DFT results

Q: What does HISS give for Nb3CoMo4 (P4/mmm)?
A: The volume is 15.8 Å³/atom.

Task: estimate the r2SCAN result for the cadmium telluride CdTe (R3m, #160).
Answer: volume 35.3 Å³/atom
Measurements on CdTe (F-43m) find a volume of 34.01 Å³/atom (diffraction).

Q: What does PET-OMAD-S (machine-learned potential) give for AlB$_{2}$As$_{3}$ (Imm2, #44)?
A: The volume is 16.3 Å³/atom.

Q: What does r2SCAN give for Cd$_{2}$SnSiAs$_{4}$ (I-42m, #121)?
A: The volume is 26.1 Å³/atom.

Q: What does r2SCAN give for intermetallic Zn$_{7}$Rh (Fm-3m, #225)?
A: The volume is 13.7 Å³/atom.

Task: estimate the PBEsol result for the copper cadmium gallium sulfide CuCdGaS$_{3}$ (Cm, #8).
Answer: volume 20.3 Å³/atom

Task: estimate the vdW-DF3-opt1 result for the barium bismuth oxide BaBiO$_{3}$ (R3, #146).
Answer: volume 18.1 Å³/atom
Measurements on BaBiO3 (C2/m) find a volume of 16.35 Å³/atom (diffraction).

Task: estimate the LDA result for pyrite-type SiO$_{2}$.
Answer: volume 7.3 Å³/atom
Experimentally, SiO2 (P3221) has a volume of 13.03 Å³/atom (diffraction).